DFT results

HISS predicts that AlB2-type CrB2 in P6/mmm (+2.25% shear strain between [1-100] and [11-20]) has a density of states within about 0.2 eV of the Fermi energy of 0.161 states/eV per atom, a spin polarization ratio near the Fermi energy of 3.05 %, a highest spin moment of any atom of 2.555 μB, a strain-induced change in total energy of 3.710 meV/atom and a shear stress σs of 6.638 GPa. Measurements on CrB2 (P6/mmm) find an ordered moment of 0.5 μB (for Cr, in a cycloidal order, by neutron scattering, on a very thin sample).
r²SCAN+D4 gives CuAgSe4O10 in P-1 an enthalpy of formation of -0.72 eV atom⁻¹.
PET-OMat-S (machine-learned potential) gives RhNiCu6 in P4/mmm an enthalpy of formation of 0.03 eV atom⁻¹.
DFT (PBEsol) gives TaAgPtPd in I-4m2 a ρ(300 K) of 45.1 micro-ohm cm.
DFT-LDA predicts that ZrOHI in R-3m (at 8 GPa) (remark: without LO-TO splitting) has a highest optical phonon frequency at Γ of 1401 1/cm.
HISS+SOC gives LuScZnIn in I4/mmm (+3% biaxial strain in (110), no Poisson relaxation) a density of states within about 0.2 eV of the Fermi energy of 0.514 states/eV per atom, a strain-induced change in total energy of 17.96 meV/atom and a mean in-plane stress σ∥ (positive = tensile) of 4.120 GPa.
SevenNet-0 (machine-learned potential) gives BaZrP2O8 in P-3m1 an enthalpy of formation of -2.87 eV atom⁻¹.
DFT (PBEsol) gives Ga3BN2As2 in Cm a density of states within about 0.2 eV of the Fermi energy of 0.085 states/eV per atom, a GH of 66.82 GPa, a VRH Young's modulus of 168.7 GPa, a Poisson's ratio (Voigt–Reuss–Hill average) of 0.262, a longitudinal sound velocity vl (polycrystalline) of 6.033 km s⁻¹ and a transverse elastic wave velocity in the polycrystal of 3.426 km s⁻¹.